formula; symmetry; case; functional; remark; result; observed
HfTiO4; P21212; -; HSE06; -; volume 11.2 Å³ per atom; -
Ta2CoB2; P4/mbm; (301) surface; r2SCAN; -; work function 4.45 eV; -
tantalum mononitride (TaN); P-62m, No. 189; (11-22) surface; r2SCAN; -; surface energy 2.72 J/m²; -
Sn3Hf5; P6_3/mcm, No. 193; -; r2SCAN; -; "shear modulus 53 GPa; Young's modulus 140 GPa"; -
(210)-oriented MnP-type platinum silicide surface; -; -; r2SCAN; -; surface energy 1.32 J/m²; -
Cr23C6; Fm-3m, No. 225; -; PBEsol; -; "shear modulus 155 GPa; Young's modulus 401 GPa"; -
Fe2YSi2; I4/mmm, No. 139; -; r2SCAN; -; "shear modulus 73 GPa; Young's modulus 183 GPa"; -
V2FeAg2RbO8; P-3, No. 147; -; r2SCAN+U; -; magnetic moment 0.00 μB per atom; -
Al2MgGeN4; I-42m, No. 121; -; r2SCAN; -; volume 11.0 Å³ per atom; -
Co2Sr3O6; C2/m, No. 12; -; HSE06; the magnetic order is undecided; "largest atomic moment 2.89 μB; magnetisation 0.00 T"; Co2Sr3O6 (R-3c): saturation moment per atom = 0.4091 μB (powder, in a saturating field, SQUID magnetometry)
Sr2MnO4; I4/mmm; -; PBEsol+DMFT at 600 K, paramagnetic; -; "largest instantaneous local moment along one axis by DMFT 3.15 μB; paramagnet's largest lasting local moment along one axis by DMFT 2.94 μB; paramagnet's gap by DMFT 1.4 eV"; -
KLi2YI6; R3; -; r2SCAN+rVV10; -; "shear modulus 7 GPa; Young's modulus 18 GPa"; -
FeCo5Ga2; I4/mmm; -; r2SCAN; -; "density 8.78 g/cm³; energy above competing phases 39 meV/atom; cohesive energy 4.36 eV/atom; states at Fermi level 0.36 per eV per atom"; -
lithium indium selenide (LiInSe2); R-3m, No. 166; -; HSE06; -; computed band gap 1.63 eV; LiInSe2 (Pna21): band gap = 2.86 eV
RhTi5; Cmcm, No. 63; -; r2SCAN; -; formation energy -0.23 eV per atom; -
CuSr2F6; Cmce, No. 64; double counting: following, bands: r2scan, kelvin: 600; r2SCAN+DMFT at 600 K, paramagnetic; -; "paramagnet's largest lasting local moment along one axis by DMFT 0.94 μB; largest instantaneous local moment along one axis by DMFT 0.97 μB"; -
Ag3F8; P21/c; -; r2SCAN; -; "density 5.28 g/cm³; energy above competing phases -5 meV/atom; cohesive energy 2.63 eV/atom"; -
Mg2Si5N8; Cc; (11-1) surface; r2SCAN+rVV10; may be polar; surface energy 2.58 J/m²; -
Ca2K3SbO6; C2/m, No. 12; -; diffusion Monte Carlo on cohesion (with LDA's fixed nodes); -; cohesive energy by diffusion Monte Carlo 4.44 eV per atom; -
ScLi3Cl6; C2, No. 5; -; r2SCAN; -; magnetic moment 0.00 μB per atom; -
Hg3Tl2Te4; C2/c, No. 15; -; G0W0@r2SCAN (with r2SCAN's spin-orbit coupling added); -; "computed least direct gap by G0W0 with spin-orbit coupling 1.28 eV; computed excess of the least direct gap over the band gap by G0W0 with spin-orbit coupling 0.00 eV"; -
CaBaGe; Pnma, No. 62; -; HSE06; -; computed band gap 0.67 eV; -
YTiSi; P4/nmm; -; r2SCAN+DMFT at 600 K with a fixed double counting, paramagnetic; -; "paramagnet's gap by DMFT 0.0 eV; mass enhancement by DMFT 1.20; electronic heat capacity coefficient γ by DMFT, per formula unit 9.2 mJ/(mol K²); instantaneous local moment by DMFT 1.624 μB; lasting local moment by DMFT 0.28 μB"; -
CeNd2Os2; Immm; -; r2SCAN; -; bulk modulus 96 GPa; -
(112)-oriented SnAuCu surface; I4/mmm, No. 139; -; r2SCAN; -; work function 4.54 eV; -
Rh4RuHf3; Pbam, No. 55; -; r2SCAN; -; "shear modulus 77 GPa; Young's modulus 205 GPa"; -
Sr2La2Cr3MoO12; C2/m; -; r2SCAN; not an altermagnet; "spin polarisation of a current along its best direction 0.00 %; largest altermagnetic splitting 0.00 eV; mean altermagnetic splitting 0.000 eV"; -
Sc3GaN; Pm-3m; -; r2SCAN; -; "shear modulus 95 GPa; Young's modulus 225 GPa"; -
γ-lithium beryllium silicate; -; -; HSE06; -; computed band gap 7.69 eV; -
Hg3Se2F2; I2_13, No. 199; -; r2SCAN+rVV10; -; "density 9.28 g/cm³; energy above competing phases -45 meV/atom; cohesive energy 2.25 eV/atom"; -
CaLiAs; Pnma, No. 62; -; HSE06; -; computed band gap 1.80 eV; -
magnesium tetraboride (MgB4); Pnma, No. 62; -; HSE06; -; computed least direct gap 1.10 eV; -